- Al1 As1 B1 N1 in P-6m2, at 4.5 GPa: DFT-HSE06 theoretical band-gap energy 0.0 eV
- Fe3 Ge1 O1 S4 in P-6m2: DFT-HSE06 theoretical band-gap energy 0.0 eV
- Li6CO in P-6m2: DFT (LDA) theoretical band-gap energy 0.0 eV
- cubic SrTiO3 in Pm-3m: GW (G0W0 from PBE) theoretical band-gap energy 3.3 eV [lab value: band gap 3.2 eV (powder, photoelectrochemical photocurrent spectrum)]
- Mo1 Nb1 S2 Se2 in P3m1: SCAN theoretical band-gap energy 0.0 eV
- mercury gallium aluminum selenide HgGaAl4Se8 in F-43m: DFT (LDA) theoretical band-gap energy 0.0 eV
- potassium tantalum niobium sulfide K2TaNbS6 in P4/mmm: revTPSS theoretical band-gap energy 0.0 eV
- Cd6 S1 Se3 Te2 in P3m1: DFT-r2SCAN theoretical band-gap energy 0.5 eV
- baddeleyite-type TiO2 in P21/c, +1.6% biaxial strain in the (001) plane: DFT-HSE06 theoretical band-gap energy 3.7 eV [lab value: unstrained TiO2 (anatase, I41/amd): band gap 3.2 eV (bulk)]
- Ga2PAs in F-43m: GLLB-SC theoretical band-gap energy 2.0 eV [lab value: GaP0.5As0.5 (alloy, F-43m): band gap 2.05 eV]
- Ge1 Si1 Ta1 Ti1 in Pmmm, +2% uniaxial strain along [100], other dimensions held: DFT (LDA) theoretical band-gap energy 0.0 eV
- zirconium titanium niobium nitride ZrTi3Nb2N6 in P4/mmm, +3% uniaxial strain along [100]: DFT-r2SCAN theoretical band-gap energy 0.0 eV
- Mn2 S1 Te1 in Pm, +1.5% uniaxial strain along [100], other dimensions held: DFT-HSE06 theoretical band-gap energy 1.3 eV
- yttrium indium gallium oxide YInGa2O6 in P-3m1: HSEsol theoretical band-gap energy 3.5 eV
- Ge1 O4 Si1 in I41md, +2% uniaxial strain along [001], other dimensions held: revPBE theoretical band-gap energy 2.5 eV
- Mo1 S1 Se1 in P3m1, on the lattice of HfSSe: r2SCAN+rVV10 theoretical band-gap energy 0.0 eV [lab value: Mo1 S1 Se1 (Janus 1H monolayer, P3m1): optical gap 1.75 eV (monolayer, 77 K, photoluminescence)]
- beryllium yttrium niobium silicide Be2YNbSi2 in P-3m1, -1% biaxial strain in the (0001) plane: DFT (LDA) theoretical band-gap energy 0.0 eV
- NiCu4Zn5 in P4/mmm, -0.8% biaxial strain in the (001) plane: DFT-PBE theoretical band-gap energy 0.0 eV
- intermetallic Mn3Ir in P63/mmc, -0.75% uniaxial strain along [1-100]: PBE+SOC theoretical band-gap energy 0.0 eV [lab value: unstrained Mn3Ir (L12 (AuCu3 type), Pm-3m): band gap 0 eV (metallic, no gap)]
- strontium hafnium titanium oxide Sr3HfTi2O9 in Cmmm, -2% biaxial strain in the (001) plane: DFT-PBEsol theoretical band-gap energy 2.2 eV
- cobalt nickel silicide CoNi3Si2 in P21/m, +1.2% biaxial strain in the (001) plane: DFT (LDA) theoretical band-gap energy 0.0 eV
- LaYSc2O6 in Pm, at 4.5 GPa: WC theoretical band-gap energy 3.3 eV
- Al2 As1 P1 in R-3m, +2% biaxial strain in the (0001) plane, other dimensions held: DFT-r2SCAN theoretical band-gap energy 0.0 eV
- AlGa3O6 in Cm: HSEsol theoretical band-gap energy 4.2 eV [lab value: Al0.5Ga1.5O3 (alloy, monoclinic beta, C2/m): band gap 5.15 eV (film, XPS energy loss onset)]
- Hf3CN2 in Cmmm: DFT-PBE theoretical band-gap energy 0.0 eV
- cubic mercury(II) fluoride: DFT (LDA) theoretical band-gap energy 0.7 eV
- C1 Hf1 N1 Zr1 in Cm, +3% biaxial strain in the (010) plane, other dimensions held: DFT-PBE theoretical band-gap energy 0.0 eV
- O8 Sr2 Te1 W1 in I-4: HSE06@PBE theoretical band-gap energy 4.9 eV
- intermetallic Mo2Fe in Fmmm, +3% uniaxial strain along [001]: DFT-r2SCAN theoretical band-gap energy 0.0 eV
- zinc tin oxide ZnSn3O4 in I4mm: optB88-vdW theoretical band-gap energy 1.5 eV
- calcium acetylide-I: LAK theoretical band-gap energy 1.9 eV
- tantalum tungsten molybdenum arsenide TaWMoAs3 in Amm2: DFT-PBEsol theoretical band-gap energy 0.0 eV